Simulation summary

Formula	Space group	Case	Functional	Remark	Result	experiment
Pr$_{2}$Fe$_{2}$O$_{3}$Se$_{2}$	I4/mmm	double counting: following, kelvin: 600	PBEsol+DMFT at 600 K, paramagnetic	4f levels left out; 4f moments left out	E$_{g}$ (DMFT, paramagnetic) 2.1 eV; largest PM-state long-lived site magnetic moment along one axis calculated with DMFT 3.8 μB; max. local √⟨m_z²⟩ (DMFT) 3.82 μB	-
Fe$_{2}$VO$_{3}$F$_{3}$	P1	-	r2SCAN+U	-	theoretical band gap 1.08 eV	-
Mn$_{2}$CoZn$_{2}$	I4/mmm	-	r²SCAN	-	largest local moment 3.63 μB; saturation magnetization 0.00 T; abs(P(E$_{F}$)) 0.0 %; E(lowest non-FM order) − E(FM) -6 meV per magnetic atom	-
fergusonite YNbO4	C2/c	-	r²SCAN	-	r2SCAN-calculated ε$_{inf}$ 4.47	-
CrCl$_{2}$	P2$_{1}$/c	-	r2SCAN+U	-	mass density 2.82 g/cc; energy above the convex hull of competing phases 21 meV per atom	CrCl2 (Pnnm): density = 2878 kg/m³ (298 K)
Ti3Fe9Si4	I4/mmm	-	r²SCAN	-	ΔH$_{f}$ -0.40 eV atom⁻¹	-
Na$_{2}$NiIO$_{6}$	R3	-	a learned potential, which relaxed it where DFT didn't	-	MLIP equilibrium volume V$_{0}$ 11.80 Å³/atom; formation energy from geometry optimization with a machine learning interatomic potential alone -1.103 eV atom⁻¹; energy above hull after MLIP-only relaxation 2 meV per atom	-
Au$_{2}$PbP$_{2}$	Cmcm	-	r²SCAN	-	mass density 10.41 g/cc; energy above the convex hull of competing phases -37 meV per atom; cohesion energy 3.47 eV atom⁻¹; Fermi-level density of states 0.34 per eV per atom	-
Ba$_{3}$Tm$_{2}$S$_{6}$	R-3c	-	DD-RSH-CAM	4f levels left out	theoretical band gap 3.80 eV	-
NiAs-type MnSe	-	-	GGA-PBE	-	mass density 5.65 g/cc; cohesion energy 3.49 eV atom⁻¹	MnSe (Fm-3m): density = 5.45 g/cm³, cohesive energy = 680 kJ/mol (heats of formation)
CaGe2Cl4	R-3m	-	HSEsol	-	theoretical band gap 1.09 eV	-
EuCuSn$_{2}$	Cmcm	-	r²SCAN	-	net magnetic moment μ 0.00 μB/atom	-
Ba2BiTaO6	R-3	-	DD-r2SCANH with spin-orbit coupling	-	theoretical band gap 3.55 eV	Ba2BiTaO6 (R-3): band gap = 3.2 eV (film, 40 nm, optical absorption)
La$_{2}$MgNiO$_{6}$	C2/m	-	r2SCAN+U	-	net magnetic moment μ 0.00 μB/atom	-
NaEuPO$_{4}$	P-3m1	-	r2SCAN+U, with Eu²⁺ and U = 5 eV	-	position of the lowest unoccupied 4f level (r2SCAN+U) 12.4 eV; energy position of the topmost occupied 4f state from r²SCAN+U 2.0 eV	-
SbO2F	Pnma	-	GGA-PBEsol	-	volume per atom 13.9 Å³/atom	-